Simulation summary

Cs₁₀AsNS₈Cl₄ (No. 44) by HSEsol => computed electronic band gap 2.5 eV
MgGa₂SnN₄ (No. 121) by r2SCANh => computed electronic band gap 2.4 eV
CuSn₂As₃ (No. 9) by HSE06 hybrid DFT => computed electronic band gap 0.0 eV
orthorhombic CaTiO3 (Pnma) by HSEsol => computed electronic band gap 4.0 eV; vs experimental value: band gap 3.6 eV (approximate)
beta-Zn₂V₂O₇ (No. 12) by HSE06 hybrid DFT => computed electronic band gap 3.5 eV
α-K₂Hg₃Ge₂S₈ by HSE06 hybrid DFT => computed electronic band gap 2.4 eV; vs experimental value: band gap 2.64 eV (powder, 298 K, diffuse reflectance)
MgTiN₂ (No. 194) by HSE06 hybrid DFT => computed electronic band gap 0.8 eV
K₃Ta(O₂)₄ (No. 121) by HSE06 hybrid DFT => computed electronic band gap 5.4 eV
YBi₇Ge₈Te₂₀ (No. 156) by HSE06 hybrid DFT => computed electronic band gap 1.2 eV
Co₂₁Al₂B₆ (No. 225) by r2SCAN meta-GGA => computed electronic band gap 0.0 eV
KNaCdP₂O₇ (No. 14) by HSE06 hybrid DFT => computed electronic band gap 5.5 eV
Sb₄SiSe₇ (No. 164) by HSE06+D3 => computed electronic band gap 0.0 eV